MACE-MPA-0 (machine-learned potential) predicts that YNbO4 [P21] has a volume of 12.5 Å³ per atom. When YNbO4 (C2/c) is measured, the volume is 12.36 Å³/atom (diffraction).
GGA-PBE gives the (11-20) surface of MgZnO2 [P3m1] (9.9 Å film) a calculated smallest direct gap of 2.058 eV. Experiment gives MgZnO2 (alloy, P63mc) a band gap of 4.5 eV (film).
r²SCAN+D3(BJ) predicts that a 2D sheet of 2H-WSSe [P63mc, No. 186] (2-layer slab) has a cleavage energy of 0.52 J/m².
MACE-MPA-0 (machine-learned potential) gives orthorhombic Ti2CO6 [C222, No. 21] a highest zone-centre vibration of the computed cell of 991.0 cm⁻¹.
SevenNet-0 (machine-learned potential) predicts that a (11-20) slab of rhombohedral zinc germanium nitride (ZnGeN2) [R3m, No. 160] (slab thickness = 4.8 Å) has a surface energy of 1.12 J/m².
GGA-PBE gives the H_i^{×} defect in tetragonal YSi2TaO8 [I-4m2, No. 119] (cell size N_atoms = 36) a net spin moment of the cell of 1 μB and a largest spin moment on one atom of 0.333 μB.
GGA-PBE gives trigonal Pt3SSe3Te2 [P3m1, No. 156] a density of states within about 0.4 eV of the Fermi level of 0.304 states/eV per atom.
GGA-PBEsol gives the V_Al^{×} defect (next to 8 Al, 1 Mo and 3 Ti) in monoclinic TiMoAl6 [C2/m, No. 12] (cell size N_atoms = 24) a density of states within about 0.4 eV of the Fermi level of 0.417 states/eV per atom.
GGA-PBE gives monoclinic CoNiGeSi [P21, No. 4] a shortest distance between two atoms of 2.360 Å.
r²SCAN gives parkerite-type Pd3Bi2Se2 a density of states within about 0.4 eV of the Fermi level of 0.314 states/eV per atom.
GGA-PBE predicts that tetragonal ordered Mg0.5Zn0.5F2 [P-421m, No. 113] has a formation energy of -2.90 eV per atom.
r²SCAN predicts that a (010)-oriented orthorhombic ordered PbS0.6Se0.4 surface [Immm, No. 71] (slab thickness = 9.2 Å) has a calculated band gap of 1.18 eV.